Computed values

At the r2SCAN+rVV10 level, Al₂InMgAsSe₄ (P1) shows a density of 4.17 g/cm³, an energy above competing phases of 45 meV/atom and a cohesive energy of 3.80 eV/atom.
According to PBEsol, TaZr₂Hf₃C₄N₂ (Pmma) has a computed band gap of 0.00 eV.
At the r2SCAN+U level, CuGd₃O₆ (P1̄) shows a density of 7.84 g/cm³ and an energy above competing phases of 27 meV/atom.
At the r2SCAN level, PbBAsO5 (P31) shows a density of 6.04 g/cm³, an energy above competing phases of 3 meV/atom and a cohesive energy of 5.05 eV/atom. In the lab, PbBAsO5 (phase not stated) shows a density of 6.098 g/cm³ (single crystal, X-ray density).
At the r2SCAN+rVV10 level, Au₂₁Ag₂Ba₄Cs₂ (R3̄m) shows a net magnetic moment of 0.00 μB per atom.
According to r2SCAN, Ru₃TiO₈ (Immm) has a shear modulus of 102 GPa and a Young's modulus of 270 GPa.
At the r2SCAN level, a neutral N vacancy in Zn8GaGe7N16 (P1) (N-rich) shows a formation energy of 0.28 eV.
According to r2SCAN, GaNi₃Te₂ (P6₃/mmc) has a largest atomic moment of 0.45 μB, a magnetisation of 0.02 T and a size of the spin polarisation at Fermi level of 2 %.
At the HSE06 level, IrY₁₄Li₂O₁₄I₁₉ (P1̄) shows a computed band gap of 2.07 eV.
According to r2SCAN+rVV10, LaSr₆Ba₂AsS₈ (P4₂/mnm) has a formation energy of -2.36 eV per atom.
At the r2SCAN+rVV10 level, the Al₅As₃S₃ (010) surface (I2₁2₁2₁) (remark: may be polar) shows a surface energy of 1.06 J/m².
At the r2SCAN level, the (211) surface of W4ReB2P (I4/mcm) shows a surface energy of 2.39 J/m².
According to r2SCAN, the Gd₂Si₂O₇ (001) surface (P2₁/c) has a surface energy of 0.87 J/m².
At the r2SCAN level, Co4Sc3GaCr4O16 (P2) shows a density of 4.96 g/cm³, an energy above competing phases of 35 meV/atom and a cohesive energy of 5.75 eV/atom.
At the PBEsol level, CuPt₂MgBa₂ (P4̄m2) shows a shear modulus of 18 GPa and a Young's modulus of 49 GPa.
At the HSE06 level, GaInSeS₂ (P3̄m1) shows a computed least direct gap of 1.95 eV.
According to r2SCAN, CsAsSe2 (C2/c) has a net magnetic moment of 0.00 μB per atom.
According to LDA, WO₃ (Amm2) has a formation energy of -2.45 eV per atom. In the lab, WO3 (P21/c) shows a formation enthalpy of -842.9 kJ/mol.
At the r2SCAN+D4 level, the La₃As₂Cl₂ (0001) surface (R3̄m) shows a surface energy of 0.07 J/m².
At the r2SCAN level, the ordered IrGa₀.₅Al₀.₅ (210) surface (Fm3̄m) shows a surface energy of 1.92 J/m².
According to r2SCAN+U, CuTcO4 (P3121) has a bulk modulus of 8 GPa.
According to r2SCAN, the Cu₁₇IrP₉ (301) surface (I4̄m2) (slab: large) has an adsorption energy of H2O by r2SCAN of -0.52 eV, an adsorption energy of NH3 by r2SCAN of -0.90 eV and an adsorption energy of H2O less that of NH3 by r2SCAN of 0.38 eV.
According to HSE06, RbCa₂Mo₂O₈(OH)·H₂O (Cm) has a computed least direct gap of 6.06 eV, a computed band gap with spin-orbit coupling of 6.03 eV, a density of 3.24 g/cm³ and an energy above competing phases of -4 meV/atom.
At the HSE06 level, As₅H₃S₄ (P1) shows a computed band gap of 2.69 eV.